DFT results

cesium hexabromotantalate(V) (space group C2/m, #12) by DFT-r2SCAN -> computed smallest direct gap 2.264 eV
Sn<sub>3</sub>S<sub>5</sub>Se (space group P3m1, #156) by HSE06+D3(BJ) -> computed smallest direct gap 0.739 eV
strontium zinc tungstate (space group Fm-3m, #225) by DFT-PBEsol -> computed smallest direct gap 3.086 eV
Cs<sub>4</sub>Au<sub>2</sub>PAs (space group Amm2, #38) by TM -> computed smallest direct gap 0.847 eV
Sb2SSe2 (space group P-3m1) by HSE12 -> computed smallest direct gap 0.517 eV; vs experiment: Sb2SSe2 (alloy, Pnma): band gap 1.25 eV (nanostructure, optical absorption)
Mg<sub>2</sub>PbZnTe<sub>4</sub> (space group Pm, #6), under uniaxial strain of +1.5% in the [100] direction by PBEsol+D3 -> computed smallest direct gap 1.401 eV
InGa<sub>7</sub>Se<sub>7</sub>S (space group P3m1, #156), pressurized to 6 GPa by HSE06@PBE -> computed smallest direct gap 1.815 eV
Cs<sub>2</sub>SnCl<sub>2</sub>At<sub>2</sub> (space group I4/mmm, #139), pressurized to 2 GPa by DFT-HSE06 -> computed smallest direct gap 1.802 eV, hole mass (harmonic mean over directions) 0.240 m_e